| crystal | symmetry | case | theory | remark | result | measured |
|---|---|---|---|---|---|---|
| Ag₂Hg₂GaAsSe₆ | Cm | (010) facet | r²SCAN+rVV10 | - | surface energy 0.26 J/m2 | - |
| GaAl2Si4As3 | R3m | - | HSE06 with spin-orbit coupling where it matters, over all directions | - | electron effective mass m* 0.36 m_e | - |
| MgNi₃Ge₂ (magnesium nickel germanide) | P6mm | - | DFT (PBEsol) | - | cell volume per atom 14.0 Å^3/atom | - |
| Rb₂O₂ (rubidium oxide) | Immm | - | hybrid DFT (HSE06) | - | calculated bandgap energy 3.40 eV | - |
| PbZrO₃ (lead zirconium oxide) | Pbam | - | r²SCANh | - | cell volume per atom 14.3 Å^3/atom | volume = 14.27 Å³/atom (100 K, diffraction) |
| K₂Nb₂O₅ (potassium niobium oxide) | P4/mmm | - | DFT (r2SCAN) | the magnetic order is undecided | highest magnetic moment on any atom 0.32 μ_B; spontaneous magnetization 0.16 T; absolute spin polarisation at the Fermi level 7 %; energetic preference for ferromagnetism over the lowest-lying alternative ordering 1 meV per magnetic atom | - |
| Ga₄Ge (gallium germanide) | R-3m | spin-unpolarized | r²SCAN+rVV10 | - | E_form 0.21 eV/atom | - |
| CrSb₂ (chromium antimonide) | C2/c | - | DFT (r2SCAN) | - | E_form 0.06 eV/atom | - |
| BeCl₂ (beryllium chloride) | P4₂/nmc | - | r²SCAN+rVV10 | - | cell volume per atom 19.3 Å^3/atom | BeCl2 (Ibam): volume = 22.58 Å³/atom (diffraction) |
| Ta3V2CrC | Fd-3m | - | DFT (r2SCAN) | with spin-orbit coupling | energy above the lowest-energy combination of other phases 61 meV atom⁻¹ | - |
| BiZnAlS₄ (bismuth zinc aluminum sulfide) | P4/nnc | (100) facet | r²SCAN+rVV10 | perhaps lowered by a distortion | surface energy 0.42 J/m2 | - |
| Heusler LiAg₂Sn | - | - | DFT (r2SCAN) | - | RMS Fermi velocity vF,rms 12.53 10⁵ m/s; plasma frequency along the a axis 7.19 eV; b-axis plasma frequency 7.19 eV; c-axis plasma frequency 7.19 eV | - |
| Ca3Mg(CO3)4 | P21 | - | DFT (r2SCAN) | - | mass density 2.74 g cm⁻³; cohesive energy per atom 5.97 eV/atom | - |
| Tl₂W₃Te₇I₆ | P31m | (10-11) facet | r²SCAN+rVV10 | - | surface energy 0.14 J/m2 | - |
| LiTiIrSi (lithium titanium iridium silicide) | F-43m | temperature: 900, bands: hse06, carriers: holes, doping: 19 | strained cells' levels (r²SCAN, without spin-orbit coupling) | - | deformation potential E_def of the valence band 1.6 eV | - |
| GeSiTe₃ | R3m | - | r²SCAN+D4 | - | E_form 0.01 eV/atom | - |
| KNaGdScS₄ | P2₁/c | - | DFT (r2SCAN) | - | E_form -2.07 eV/atom | - |
| Sc4O5 | I4/m | - | DFT (r2SCAN) | - | shear modulus μ 103 GPa; E 258 GPa | - |
| YAl(BO₃)₂ | R-3 | - | DFT (r2SCAN) | - | mass density 3.98 g cm⁻³; energy above the lowest-energy combination of other phases 17 meV atom⁻¹; cohesive energy per atom 6.88 eV/atom | - |
| Nb8C7 | Fm-3m | - | DFT (r2SCAN) | - | cell volume per atom 11.9 Å^3/atom | - |
| AgCuIn2Te4 | I-42m | - | r²SCAN+rVV10 | - | net magnetic moment μ 0.00 Bohr magnetons per atom | - |
| ZnNi2O4 | I41/amd | - | r²SCAN+U | - | shear modulus μ 69 GPa; E 184 GPa | - |
| NbRhGe | P-62m | - | Boltzmann equation in r²SCAN+rVV10 | - | off-diagonal fraction κOD/κL at 300 K (BTE, r2SCAN) 5.87 %; mean fractional phonon linewidth at T = 300 K from r²SCAN Boltzmann transport calculations 1.61 % | - |
| CSe₂ | Cmce | - | HSE06+D3 | - | net magnetic moment μ 0.00 Bohr magnetons per atom | - |